Formula & Space group & Case & Theory & Remark & Result & experimental value \\
\hline
SnMgO$_2$ & P4mm & pressure: 6 GPa & r2SCAN+D3(BJ) & - & change in volume -15.15 % & - \\
AlB$_2$As$_3$ & Fmm2 & - & LDA & - & volume 20.4 Å³/atom & - \\
ordered Cd$_{0.6}$Hg$_{0.2}$Zn$_{0.2}$Te & Cm & - & PBEsol & - & lattice constant a 23.54 Å; lattice constant b 4.526 Å; lattice constant c 6.413 Å; density 6.270 g/cm³; mean distance to the nearest neighbour 2.738 Å; β of the conventional cell 105.8 ° & - \\
BaCo$_2$CN & Fmmm & (001)-plane biaxial strain: -3% & PBEsol & - & density of states within about 0.2 eV of the Fermi level 0.540 states/eV per atom; energy relative to the unstrained cell 46.24 meV/atom; mean in-plane stress, positive in tension -15.69 GPa & - \\
D022 VAl$_3$ & - & - & LAK & - & volume 14.6 Å³/atom & - \\
SnPt$_2$Se$_6$ & P$\bar{3}$m1 & uniaxial strain ∥ [0001]: +3% & PBE+D3(BJ) & - & lattice constant a 3.779 Å; lattice constant c 16.08 Å; density 8.206 g/cm³; mean distance to the nearest neighbour 2.592 Å; shortest distance from Pt to its first shell of neighbours 2.524 Å; longest distance from Pt to its first shell of neighbours 2.534 Å & - \\
Cu$_3$Sn & Pmmn & pressure: 6 GPa & PBE & - & calculated band gap 0.00 eV & Cu3Sn (phase not stated) at ambient pressure: band gap = 0 eV (a metal, no gap) \\
α-Si$_3$N$_4$ & - & (11$\bar{2}$0) biaxial strain, ε$_∥$ = +1%, ε$_⊥$ = 0 & PBEsol & - & mean electron mass 0.72 m_e & Si3N4 (amorphous): electron mass = 0.5 m_e (film, approximate value) \\
Fe$_6$CoPt & P4/mmm & (001)-plane biaxial strain: +2% & PBEsol & doubtful & energy relative to the unstrained cell 5.467 meV/atom & - \\
BAl5P6 & Cm & - & GFN1-xTB (tight binding) & - & bulk modulus 78 GPa & - \\
BeZnTe$_2$ & P3m1 & - & MACE-MPA-0 (machine-learned potential) & - & elastic constant C44 21.65 GPa; Poisson's ratio (Hill average) 0.291; longitudinal speed of sound in a polycrystal 4.156 km/s; transverse speed of sound in a polycrystal 2.255 km/s; elastic Debye temperature 251.8 K & - \\
ordered Sn$_{0.2}$Si$_{0.8}$C & P3m1 & pressure: 3 GPa & GFN1-xTB (tight binding) & - & volume 11.5 Å³/atom & - \\
MgZnNF & P3m1 & - & PBE & - & energy of formation -1.13 eV/atom & - \\
MoSe$_2$ & - & freestanding sheet, fixed MoS$_2$ cell & PBEsol & - & calculated smallest direct gap 1.959 eV & - \\
Ga$_7$PAs$_6$ & R3m & (0001)-plane biaxial strain: -1.2% & PBE & - & hole mass (harmonic mean over directions) 0.071 m_e; energy relative to the unstrained cell 3.478 meV/atom; mean in-plane stress, positive in tension -1.880 GPa & - \\
GaFeO$_3$ & Pm$\bar{3}$m & - & r2SCAN & - & density of states within about 0.2 eV of the Fermi level 0.340 states/eV per atom; spin polarisation near the Fermi level -22.55 %; largest spin moment on one atom 2.988 μB & GaFeO3 (Pc2_1n, Pna21): ordered moment = 3.9 μB (for Fe, Fe1 site) \\
ZnSiN$_2$ & R3m & - & PBE & - & elastic constant C13 80.69 GPa; elastic constant C33 341.0 GPa; elastic constant C44 75.39 GPa & - \\
Mg4GeSiO8 & P3m1 & - & PBEsol & - & hole mass (harmonic mean over directions) 3.561 m_e; shear modulus (Hill average) 65.71 GPa; Young's modulus (Hill average) 166.2 GPa; elastic constant C11 174.5 GPa; elastic constant C12 76.49 GPa & - \\
NbSiC$_2$ & P3m1 & P3m1 configuration, 38% heteroatomic pairs & PBEsol & - & volume 12.1 Å³/atom & - \\
ordered GaP$_{0.6}$As$_{0.4}$ & Imm2 & - & PET-OMAD-S+D3(BJ) (machine-learned potential) & without LO-TO splitting & top optical phonon 383 cm-1 & - \\
ordered CoGe$_{0.5}$Si$_{0.5}$ & P4/mmm & pressure: 8 GPa & PET-OMat-S (machine-learned potential) & - & volume 11.2 Å³/atom & - \\
WVS2Se2 & P3m1 & - & rev-vdW-DF2 & - & lattice constant a 3.238 Å; lattice constant c 12.46 Å; density 6.706 g/cm³; mean distance to the nearest neighbour 2.428 Å; shortest distance from W to its first shell of neighbours 2.421 Å; longest distance from W to its first shell of neighbours 2.542 Å & - \\
Ni$_2$Ti$_2$N$_3$F$_3$ & R3 & (0001)-plane biaxial strain: -1% & PBE & doubtful: the gap is so narrow that the bands may be inverted & mean electron mass 1.82 m_e & - \\
K$_3$NbO$_8$ & I$\bar{4}$2m & - & PBE & - & density 2.938 g/cm³; mean distance to the nearest neighbour 1.851 Å; lattice constant a 6.884 Å; lattice constant c 8.066 Å; mean distance from the K site to its first shell of neighbours 2.984 Å & a = 6.803 Å (powder X-ray diffraction) \\